Formula	Space group	System	measured	Functional	Remark	Result
Mn2SnSe4	#121	-	-	LDA	-	largest atomic spin magnetic moment 3.567 μB; hole effective mass (harmonic mean over directions) 1.065 m_0
RbGdTe2	#166	in the RbCeTe2 lattice	-	M05-2X	-	largest atomic spin magnetic moment 7.017 μB
CuMoO4	Cmcm	-	-	GGA-PBEsol	-	largest atomic spin magnetic moment 0.627 μB
YFe4Cu3O12	#204	tetrahedral magnetic structure	-	LDA	-	largest atomic spin magnetic moment 1.357 μB; relative energy ΔE (FM start = 0) 36.16 meV per Fe atom
USSe	#62	-	-	HSE	-	largest atomic spin magnetic moment 1.911 μB
PbMnWO6	#149	moments aligned in the same direction	-	HSE12s	-	largest atomic spin magnetic moment 3.102 μB
Sr3MnN3	#176	biaxially strained by +1% in the (0001) plane, cell otherwise fixed	-	HSE	-	largest atomic spin magnetic moment 1.846 μB
NaLi2MoO4	#121	-	-	LAK	-	largest atomic spin magnetic moment 0.752 μB
A-gadolinium sesquioxide	-	shear strain of +3.6% between the [11-20] and [1-100] directions	-	r²SCAN	-	largest atomic spin magnetic moment 6.752 μB; E_strain 2.921 meV atom⁻¹; shear stress component 1.895 GPa
Ca2MnBiO6	#12	-1.6% uniaxial strain parallel to [010]	-	HSE	-	largest atomic spin magnetic moment 3.159 μB
Co7In	#225	-	-	GGA-PBEsol	-	largest atomic spin magnetic moment 1.650 μB
α-nickel(II) molybdate	#12	(100) in-plane biaxial strain of +1.6%	unstrained NiMoO4 (C2/m): ordered moment 1.45 μB (for Ni, 1.5 K, neutron powder diffraction)	PBEsol+SOC	-	largest atomic spin magnetic moment 1.532 μB; maximum absolute m_orb over all atomic sites 0.157 μB
FrKMnF5	#47	shear strain of +5.4% between the [001] and [100] directions	-	M05-2X	-	largest atomic spin magnetic moment 3.738 μB
Co2Ga2Se5	#164	at 1.5 gigapascals	-	HISS	-	largest atomic spin magnetic moment 1.439 μB
BaSrCrNbO6	#216	FM state	-	DD-RSH-CAM	-	largest atomic spin magnetic moment 2.901 μB
CuCl2	-	sheet, +2.4% uniaxial strain in its plane, at right angles to a shortest lattice vector, other dimensions held	-	r²SCAN	-	largest atomic spin magnetic moment 0.550 μB; E_strain 0.313 meV atom⁻¹; uniaxial membrane stress (negative in compression) 0.280 N/m
CuAlF6	P-3	-0.8% biaxial strain in the (0001) plane	-	HSE	doubtful	largest atomic spin magnetic moment 1.233 μB
rhenium ditelluride	#187	in the WTe2 lattice	-	HSE	doubtful	largest atomic spin magnetic moment 1.140 μB
Mg2CrTaN4	#10	-	-	HSE	-	largest atomic spin magnetic moment 2.793 μB
UHf2O6	#12	-	-	PBEsol+U	-	largest atomic spin magnetic moment 2.031 μB
CaRuCoO6	#162	in the SrRuCoO6 lattice	-	HSE	-	largest atomic spin magnetic moment 1.276 μB
manganese disulphide	#166	in the TiS2 lattice	unstrained MnS2 (pyrite, Pa-3): ordered moment 5 μB (for Mn)	r2SCAN+rVV10	-	largest atomic spin magnetic moment 3.179 μB
copper(I) ferrite	#194	↑↓↑↓ spin order	CuFeO2 (delafosite, R-3m): ordered moment 4.4 μB (for Fe)	HSE	-	largest atomic spin magnetic moment 1.033 μB
Sr2CrTaO6	Fm-3m	spins alternating (001) planes	-	GGA-PBEsol	-	largest atomic spin magnetic moment 2.558 μB; energy difference ΔE relative to the ferromagnetically initialised solution -76.25 meV per Cr atom
HNiOCl	#8	moments aligned in the same direction	-	r²SCAN	-	largest atomic spin magnetic moment 1.599 μB
MnGeCl4	#12	-	-	HSE	-	largest atomic spin magnetic moment 4.614 μB
Rb2NiF4	I4/mmm	spins parallel	-	GGA-PBEsol	-	largest atomic spin magnetic moment 1.699 μB
Cs2LiCoF6	#164	-	-	PBE0-1/3	-	largest atomic spin magnetic moment 3.335 μB
Fe2P2N3Br3	#1	-	-	PBEsol+SOC	-	largest atomic spin magnetic moment 3.153 μB; maximum absolute m_orb over all atomic sites 0.039 μB
Zr5Mn4Ru	#123	in the Nb5Mn4Ru lattice	-	mBEEF	-	largest atomic spin magnetic moment 0.674 μB
Mo2Ta2S5Te3	#156	-	-	LDA	-	largest atomic spin magnetic moment 0.000 μB
Na2MnSnS4	I-4	on the lattice of Na2MnSnSe4	-	HSE	-	largest atomic spin magnetic moment 4.446 μB; median energy of optical excitations 6.534 eV